Simulation summary

We ran PBEsol on In2GaP3 (I-4m2, tetragonal) ((001) plane strained biaxially by -3%, remaining dimensions unchanged) (remark: without LO-TO splitting) and found that its highest zone-center phonon frequency is 369 cm⁻¹.
We ran r2SCAN on Ca2CrAs2O9 (P21/m) and found that its largest spin moment on one atom is 2.170 μB.
When SrPbZr2O6 (P4/mmm, tetragonal) is calculated with r2SCAN, the density is 6.645 g/cm³, the mean distance to the nearest neighbour is 2.244 Å, the lattice constant a is 4.152 Å, the lattice constant c is 8.309 Å and the mean distance from the Zr site to its 6 nearest neighbours is 2.077 Å.
When cubic perovskite lead metastannate is calculated with PBEsol, the calculated smallest direct gap is 1.831 eV. In the lab, PbSnO3 (Fd-3m) shows a band gap of 2.8 eV (powder, UV-vis diffuse reflectance).
When ordered Mg0.2Hg0.8S (R3m, rhombohedral) is calculated with MACE-MPA-0 (machine-learned potential), the elastic constant C44 is 12.65 GPa.
We ran PBEsol on Zr2Ta3C5 (C2/m, monoclinic) and found that its volume is 11.6 Å³ per atom.
When La3Si2 (P4/mbm) (-0.5% biaxial strain in the (110) plane) is calculated with PBE, the lattice constant a is 7.931 Å, the lattice constant c is 4.419 Å, the density is 5.651 g/cm³, the mean distance to the nearest neighbour is 2.905 Å, the shortest distance from Si to its first shell of neighbours is 2.439 Å and the longest distance from Si to its first shell of neighbours is 2.463 Å. As measured, unstrained La3Si2 (P4/mbm) has a = 7.87, c = 4.5 Å and a density of 5.633 g/cm³ (X-ray).
We ran vdW-DF-cx on hafnium nitride (P6_3mc, hexagonal) (remark: doubtful) and found that its mean Fermi velocity is 4.124 10⁵ m/s.